Computed values

InGa4N2As3 [R3m] was studied in DFT (r2SCAN), where its V/N equals 19.0 Å³ per atom.
Within DFT (PBEsol), the iron cobalt platinum nitride FeCo2PtN [P4/mmm] (-1% biaxial strain in the (001) plane) is found to have an electronic density of states near the Fermi level (within about 0.2 eV) of 0.832 states/eV per atom, an electron spin polarization in an energy window around EF of -55.42 %, a max. atomic spin moment ms of 2.596 Bohr magnetons, an element-resolved orbital moment for the most magnetic element of 0.036 Bohr magnetons, a strain-induced change in total energy of 3.615 meV atom⁻¹ and a ⟨σ∥⟩ (tension positive) of -5.526 GPa.
Within rev-vdW-DF2, ordered Hf0.5Zr0.5Se0.5Te2.5 [Pm] is found to have an electronic density of states near the Fermi level (within about 0.2 eV) of 0.296 states/eV per atom.
Rh3Ni5 intermetallic [I-4m2] was studied in PET-OMat-S (machine-learned potential) (remark: without LO-TO splitting), where its highest-frequency Γ mode without LO–TO splitting equals 249 1/cm.
MgPb3Sn2Se6 [P3m1] (-2% uniaxial strain along [11-20]) was studied in DFT-LDA, where its strain-induced change in total energy equals 2.238 meV atom⁻¹ and its uniaxial stress σ (positive in tension) equals -1.404 GPa.
Within DFT-LDA, NiCd3 [Pm-3m] is found to have an electronic density of states near the Fermi level (within about 0.2 eV) of 0.398 states/eV per atom, an average band velocity magnitude at EF of 8.787 10⁵ m/s, a modulus of rigidity (Hill average) of 34.59 GPa, a modulus of elasticity (Hill average) of 94.36 GPa, an elastic tensor component C11 of 141.5 GPa and an elastic tensor component C12 of 102.7 GPa.
Fe3Co3Pt2 intermetallic [Fmmm] was studied in EAM (force field), where its V/N equals 11.9 Å³ per atom.
S [P21/c] was studied in HSE06+D3, where its min. S–1NN distance equals 2.031 Å and its longest S–neighbour distance in the first coordination sphere equals 2.050 Å.
Within Hartree-Fock, the sodium cadmium bromide Na2CdBr4 [Cmmm] (-2.25% uniaxial strain along [001]) is found to have an E_onset (α = 10 μm⁻¹) of 11.49 eV, a reflectivity at 589 nm of 4.044 %, a refractive index n (λ = 589 nm) of 1.503, an optical constant k at λ = 589 nm of 0.000, a refractive index n (λ = 193 nm) of 1.572 and an optical constant k at λ = 193 nm of 0.000.
1T-titanium(IV) sulfide (+4.5% shear strain between [1-100] and [11-20]) was studied in rev-vdW-DF2, where its electronic density of states near the Fermi level (within about 0.2 eV) equals 0.183 states/eV per atom, its average band velocity magnitude at EF equals 3.030 10⁵ m/s, its strain-induced change in total energy equals 6.676 meV atom⁻¹ and its τ_shear equals 2.568 GPa.
Nb2SbO7F [Cmmm] (-1.5% biaxial strain in the (001) plane) was studied in hybrid DFT (HSE06), where its V/N equals 11.5 Å³ per atom.
Within r2SCAN+D3(BJ), the zirconium oxide ZrO5 [Cmcm] is found to have a ρ of 3.580 g/cm³, a mean nearest-neighbour distance of 1.673 Å, a lattice parameter a of 3.144 Å, a lattice constant b of 10.01 Å, a c-axis length of 10.09 Å and an avg. 1NN shell distance (O site) of 2.043 Å.
YAu4Ag2 intermetallic [I4/mmm] (+2% biaxial strain in the (001) plane) was studied in DFT (r2SCAN), where its lattice parameter a equals 7.255 Å, its c-axis length equals 5.267 Å, its ρ equals 13.09 g/cm³, its mean nearest-neighbour distance equals 2.821 Å, its min. Au–1NN distance equals 2.839 Å and its longest Au–neighbour distance in the first coordination sphere equals 3.312 Å.
Co2PdNi2 intermetallic [C2/m] was studied in PET-OMat-S (machine-learned potential), where its ΔEf equals 0.03 eV atom⁻¹.
Within hybrid DFT (HSE06), B27 titanium monosilicide (+6.75% shear strain between [001] and [010]) is found to have an electronic density of states near the Fermi level (within about 0.2 eV) of 0.198 states/eV per atom, a strain-induced change in total energy of 21.45 meV atom⁻¹ and a τ_shear of 6.918 GPa.
TiCu2Al intermetallic [P6_3/mmc] was studied in DFT (r2SCAN), where its V/N equals 13.9 Å³ per atom. In experiments on TiCu2Al (Fm-3m), the volume is 13.66 Å³/atom (diffraction).